{"compound": "InNa3Se2", "space_group": "Pmmm", "system": "at 1 GPa", "method": "r²SCAN", "lattice constant a [Å]": 4.045, "lattice constant c [Å]": 8.280, "longest distance from Se to its first shell of neighbours [Å]": 2.939}
{"compound": "MnFe2Pt2Ni7", "space_group": "Pmmm", "system": "-1% uniaxial strain along [001]", "method": "PBE", "lattice constant a [Å]": 3.661, "lattice constant b [Å]": 3.677, "lattice constant c [Å]": 10.78, "density [g/cm³]": 11.07, "mean distance to the nearest neighbour [Å]": 2.537, "shortest distance from Ni to its first shell of neighbours [Å]": 2.491}
{"compound": "spinel cadmium thioaluminate", "method": "PBEsol", "lattice constant a [Å]": 10.25, "density [g/cm³]": 3.631, "mean distance to the nearest neighbour [Å]": 2.433, "lab value": "a = 10.24 Å (spinel, phase made at high pressure), density 3.65 g/cm³ (spinel, phase made at high pressure)"}
{"compound": "PtNi3Si2", "space_group": "P-3m1", "method": "PBE", "lattice constant a [Å]": 3.961, "lattice constant c [Å]": 5.265, "density [g/cm³]": 9.922, "mean distance to the nearest neighbour [Å]": 2.394}
{"compound": "Au10SnBi", "space_group": "C2", "system": "-0.8% uniaxial strain along [100]", "method": "PBE", "lattice constant a [Å]": 10.10, "lattice constant b [Å]": 5.227, "lattice constant c [Å]": 9.261, "density [g/cm³]": 16.40, "mean distance to the nearest neighbour [Å]": 2.904, "shortest distance from Sn to its first shell of neighbours [Å]": 2.932}
{"compound": "BiRuO3", "space_group": "P4mm", "system": "at 5 GPa", "method": "rev-vdW-DF2", "lattice constant a [Å]": 4.017, "lattice constant c [Å]": 3.853, "density [g/cm³]": 9.562, "mean distance to the nearest neighbour [Å]": 2.059, "shortest distance from Ru to its first shell of neighbours [Å]": 1.921, "longest distance from Ru to its first shell of neighbours [Å]": 2.033}
{"compound": "LaYAl2O6", "space_group": "Imm2", "system": "+1.5% biaxial strain in the (001) plane", "method": "PBE", "lattice constant a [Å]": 5.421, "lattice constant b [Å]": 7.665, "lattice constant c [Å]": 5.315, "density [g/cm³]": 5.681, "mean distance to the nearest neighbour [Å]": 2.009, "shortest distance from O to its first shell of neighbours [Å]": 1.922}
{"compound": "W2SeO9", "space_group": "P4/mmm", "system": "at 4.5 GPa", "method": "PBE", "lattice constant a [Å]": 3.781, "lattice constant c [Å]": 11.23, "density [g/cm³]": 6.106, "mean distance to the nearest neighbour [Å]": 1.874, "shortest distance from W to its first shell of neighbours [Å]": 1.889, "longest distance from W to its first shell of neighbours [Å]": 1.907}
{"compound": "NiAg2In", "space_group": "P3m1", "system": "at 8 GPa", "method": "PBEsol", "lattice constant a [Å]": 2.887, "lattice constant c [Å]": 8.549, "density [g/cm³]": 10.47, "mean distance to the nearest neighbour [Å]": 2.636, "shortest distance from Ag to its first shell of neighbours [Å]": 2.601, "longest distance from Ag to its first shell of neighbours [Å]": 2.887}
{"compound": "CoIr2NiSi4", "space_group": "Pm", "system": "at 8 GPa", "method": "PBE", "lattice constant a [Å]": 5.263, "lattice constant b [Å]": 3.255, "lattice constant c [Å]": 6.027, "density [g/cm³]": 9.880, "mean distance to the nearest neighbour [Å]": 2.326, "shortest distance from Si to its first shell of neighbours [Å]": 2.289}
{"compound": "indium bismuthide", "space_group": "P4/nmm", "method": "PBE+D3(BJ)", "lattice constant a [Å]": 4.919, "lattice constant c [Å]": 4.866, "density [g/cm³]": 9.134, "mean distance to the nearest neighbour [Å]": 3.153, "lab value": "a = 5.01 Å (tetragonal P4/nmm, powder XRD refinement)"}
{"compound": "tungsten diphosphide", "space_group": "C2/m", "method": "r²SCAN", "lattice constant a [Å]": 8.481, "lattice constant b [Å]": 3.192, "lattice constant c [Å]": 7.475, "density [g/cm³]": 9.250, "mean distance to the nearest neighbour [Å]": 2.384, "β of the conventional cell [°]": 119.3, "lab value": "a = 8.49, b = 3.162, c = 7.456 Å (alpha, monoclinic OsGe2-type, single crystal, single-crystal X-ray diffraction, on the paper's own axes), density 9.3 g/cm³ (α)"}
{"compound": "Pb2TeS", "space_group": "R-3m", "system": "-1% uniaxial strain along [11-20]", "method": "PBEsol", "lattice constant a [Å]": 4.353, "lattice constant c [Å]": 21.39, "density [g/cm³]": 8.201, "mean distance to the nearest neighbour [Å]": 3.021, "shortest distance from Pb to its first shell of neighbours [Å]": 2.966, "longest distance from Pb to its first shell of neighbours [Å]": 3.187}
{"compound": "Mn4Hf4Ge7", "space_group": "I4/mmm", "method": "PBE", "lattice constant a [Å]": 13.42, "lattice constant c [Å]": 5.218}
{"compound": "K2MnAs2O7", "space_group": "P-42_1m", "method": "PBE+U", "lattice constant a [Å]": 8.563, "lattice constant c [Å]": 5.827}
{"compound": "CuPt-ordered In0.5Ga0.5Sb", "system": "-1.6% biaxial strain in the (0001) plane", "method": "PBE", "lattice constant a [Å]": 4.462, "lattice constant c [Å]": 22.43, "density [g/cm³]": 5.516, "mean distance to the nearest neighbour [Å]": 2.719, "shortest distance from Sb to its first shell of neighbours [Å]": 2.684, "longest distance from Sb to its first shell of neighbours [Å]": 2.853}